Calculated properties

Mn2AlB2 MAB phase [Cmmm], -2% uniaxial strain along [100] / HSE06 hybrid DFT / density of states within about 0.2 eV of the Fermi level: 0.119 states/eV per atom / spin polarisation near the Fermi level: 99.36 % / largest spin moment on one atom: 0.620 μB / energy relative to the unstrained cell: 5.255 meV/atom / uniaxial stress, positive in tension: -9.270 GPa [experimental value: unstrained Mn2AlB2 (Cmmm): ordered moment 0.71 μB (for Mn, 1.6 K, neutron powder diffraction)]
indium gallium aluminum phosphide InGa2AlP4 [Pm] / r2SCAN meta-GGA / mean distance from Ga to its 4 nearest neighbours: 2.390 Å
intermetallic MnCo2Pd [P4mm], at 9 GPa / r2SCAN meta-GGA / net magnetic moment: 1.93 μB per atom
intermetallic Ba3CaMg2 [P4/mmm] / MACE-MPA-0 (machine-learned potential) / volume: 44.4 Å³ per atom
intermetallic AgGa2Zn5 [I4/mmm] / HSE03 / volume: 16.1 Å³ per atom
potassium zirconium hydride K2ZrH6 [P-62m] / DFT (PBEsol) / formation energy: -0.39 eV per atom
cesium mercury lead selenide Cs2HgPbSe4 [I-4] / DFT-LDA / volume: 34.1 Å³ per atom
B20 PtAl [P213], -0.8% biaxial strain in the (111) plane / HSE06 hybrid DFT / lowest optical phonon at the zone centre (negative if imaginary): 98.65 cm⁻¹
potassium hafnium hydride K2HfH6 [P-62m], +1% biaxial strain in the (0001) plane / rSCAN / volume: 12.6 Å³ per atom
Li2H6PtO6 [P-3], -2.25% biaxial strain in the (0001) plane / rVV10 / energy relative to the unstrained cell: 2.947 meV/atom / mean in-plane stress, positive in tension: -2.894 GPa
intermetallic CuSnBi [F-43m], at 1.5 GPa / HSE12 / volume: 23.8 Å³ per atom
SbNbO4 [Cmc2_1] / HSEsol / calculated smallest direct gap: 3.510 eV [experimental value: SbNbO4 (Pna21): band gap 3.1 eV (powder)]